Computed values

trigonal NiZnSn₂ in P3̄m1, #164; PET-OMat-S (machine-learned potential); volume: 19.7 Å³/atom
tetragonal ZrTiO₄ in I4̄m2, #119, neutral V_O defect (next to 2 Ti and 1 Zr), under +1.6% of biaxial strain in the (001) plane, 30-atom cell, from the pure elements; RPBE (remark: doubtful: it includes the strain energy of another functional's geometry); formation energy: 4.72 eV
fcc La in Fm-3m; r²SCAN+rVV10; density of states within about 0.4 eV of the Fermi level: 1.608 states/eV per atom
orthorhombic SiO₂(100) slab in Pna2₁, #33, 5.1 Å film; HSE06@PBE; theoretical smallest direct gap: 7.466 eV [experiment: bulk SiO2 (P42/mnm): optical gap 8.75 eV (single crystal, 290 K, optical absorption threshold)]